Calculated properties

According to HSE06 hybrid DFT, CaFe2O4-type SrIn2O4 (-1.6% biaxial strain parallel to (001)) has a calculated smallest direct gap of 3.660 eV. In experiments on unstrained SrIn2O4 (tunnel structure, Pnma), the band gap is 3.6 eV.
At the HSE06 hybrid DFT level, Rb3Cr3Te5S [Cm, #8] shows a density of 5.071 g/cm³, a mean distance to the nearest neighbour of 2.873 Å, a lattice constant a of 7.061 Å, a lattice constant b of 12.24 Å, a lattice constant c of 8.544 Å and a β of the conventional cell of 106.2 °.
According to DD-r2SCANH, Al4SiGe3P4 [Cm, #8] (-1% biaxial strain parallel to (001)) has a calculated smallest direct gap of 1.581 eV.
According to DFT (PBEsol), GaGe [P4/nmm, #129] has a density of 6.497 g/cm³, a mean distance to the nearest neighbour of 2.849 Å, a lattice constant a of 3.492 Å, a lattice constant c of 5.968 Å and a mean distance from the Ga site to its 13 nearest neighbours of 3.045 Å.
At the rSCAN level, K2TlAsCl6 [R3, #146] (-0.8% biaxial strain parallel to (11-20)) shows a calculated smallest direct gap of 2.629 eV.
At the CHGNet 0.3.0 (machine-learned potential) level, Co4AlIn2Ge [Pmmm, #47] (+1.5% biaxial strain parallel to (001)) (remark: without LO-TO splitting) shows a highest zone-center phonon frequency of 264 cm-1.
According to DFT (PBEsol), Sc2GeTe [R-3m] has a volume of 22 Å³/atom.
At the DFT (PBEsol) level, Cs3AgBr4 [Pm-3m, #221] shows a mean electron effective mass of 0.34 m_e.
According to r2SCAN meta-GGA, Al3NPAs [P3m1] (-0.5% biaxial strain in the (11-20) plane) has a volume of 17 Å³/atom.
According to r2SCAN+D4, InSbSe [Pm, #6] has a calculated band gap of 1.1 eV.
At the DFT-LDA level, MoCuAl2 [P4/mmm, #123] shows a bulk modulus of 172 GPa.
At the SCAN+rVV10 level, TaRu2Si [P4/mmm, #123] shows a density of states within about 0.2 eV of the Fermi level of 0.586 states/eV per atom and a mean Fermi velocity of 4.914 10⁵ m/s.
At the DFT (PBEsol) level, NaRbTe [F-43m, #216] shows a mean electronic relative permittivity of 3.992, a long-wavelength refractive index (mean over directions) of 1.998 and a birefringence (extraordinary less ordinary index) of 0.000.
At the r2SCAN meta-GGA level, Cd3ZnTe3S [Pmm2] (+2% uniaxial strain along [001]) shows a lowest optical phonon at the zone centre (negative if imaginary) of 31.06 cm⁻¹.
At the r2SCAN+D3(BJ) level, CuAl2Se3I [Cm] (remark: doubtful: it includes the strain energy of another functional's geometry) shows a formation energy of -0.8 eV/atom.
At the GFN1-xTB (tight binding) level, h-BN [P6_3/mmc, #194] (+1.2% biaxial strain parallel to (0001)) shows a calculated band gap of 3.9 eV. Measurements on unstrained BN (hexagonal, P63/mmc) find a band gap of 5.96 eV (indirect).
At the r2SCAN meta-GGA level, CoRh [Amm2, #38] (remark: doubtful) shows a shear modulus (Hill average) of 85.21 GPa, a Young's modulus (Hill average) of 227.7 GPa, a Poisson's ratio (Hill average) of 0.336, a longitudinal speed of sound in a polycrystal of 5.687 km/s, a transverse speed of sound in a polycrystal of 2.825 km/s and an elastic Debye temperature of 405.8 K.
According to r2SCAN meta-GGA, LaAl3 [Pmmn] has a formation energy of -0.4 eV/atom. In experiments on LaAl3 (P63/mmc), the formation enthalpy is -176 kJ/mol (powder, direct calorimetry).
At the MACE-MPA-0 (machine-learned potential) level, LaYSc2Ge2O10 [C2, #5] shows a formation energy of -3.0 eV/atom.
At the PET-OMat-S (machine-learned potential) level, MgZn6S7 [R3m, #160] shows a mean lattice thermal conductivity at 300 K of 17.42 W/(m K), a lattice thermal conductivity across the c axis at 300 K of 18.42 W/(m K), a lattice thermal conductivity along the c axis at 300 K of 15.43 W/(m K) and a mean lattice thermal conductivity at 300 K with a single isotope of each element of 18.24 W/(m K).
According to G0W0+BSE, Y2Ge2O7 [C2/m] (+2% biaxial strain in the (001) plane) has a refractive index at 589 nm with excitons of 1.876. Experiment gives unstrained Y2Ge2O7 (P41212) a refractive index of 1.84.
According to HSE06 hybrid DFT, Cu2CdI4 [I-42m, #121] (remark: without LO-TO splitting) has a highest zone-center phonon frequency of 141 cm-1.
At the SOGGA11 level, In3Al2P2Sb3 [R3m] shows a formation energy of -0.1 eV/atom.
According to PET-OMAD-S (machine-learned potential), CsNa2ScCl6 [R3, #146] has a bulk modulus of 16 GPa.
According to HSE06 hybrid DFT, BeZnGe2As4 [I-42m, #121] has a calculated smallest direct gap of 0.731 eV and a hole mass (harmonic mean over directions) of 0.143 m_e.
At the r2SCAN+D3(BJ)-ATM level, BaCdBO3F [P-6, #174] shows a lowest optical phonon at the zone centre (negative if imaginary) of 82.75 cm⁻¹, a mean electronic relative permittivity of 2.995, a long-wavelength refractive index (mean over directions) of 1.731 and a birefringence (extraordinary less ordinary index) of -0.058.
At the optB88-vdW level, HfSnSSe3 [P3m1] shows a calculated smallest direct gap of 1.105 eV.
According to DFT (PBEsol), Li2ScO6Cl [R-3] has a volume of 9 Å³/atom.
According to HSE06 hybrid DFT, Cu2AlBS4 [I-4, #82] (-0.8% biaxial strain parallel to (001)) has a calculated band gap of 3.1 eV.
At the DFT-LDA level, FeIr2Al3 [P4/mmm, #123] shows a density of states within about 0.2 eV of the Fermi level of 0.536 states/eV per atom and a largest spin moment on one atom of 0.000 μB.
According to r2SCAN meta-GGA, Mg3Te2S [Cc, #9] (-0.75% biaxial strain parallel to (001)) has a lowest optical phonon at the zone centre (negative if imaginary) of 46.37 cm⁻¹, a mean electronic relative permittivity of 4.705 and a long-wavelength refractive index (mean over directions) of 2.169.
According to DFT (PBEsol), WVC2 [R-3m] has a resistivity times mean free path, ρλ (in the basal plane) of 5.674 10⁻¹⁶ Ω m² and a resistivity times mean free path, ρλ (along c) of 5.998 10⁻¹⁶ Ω m².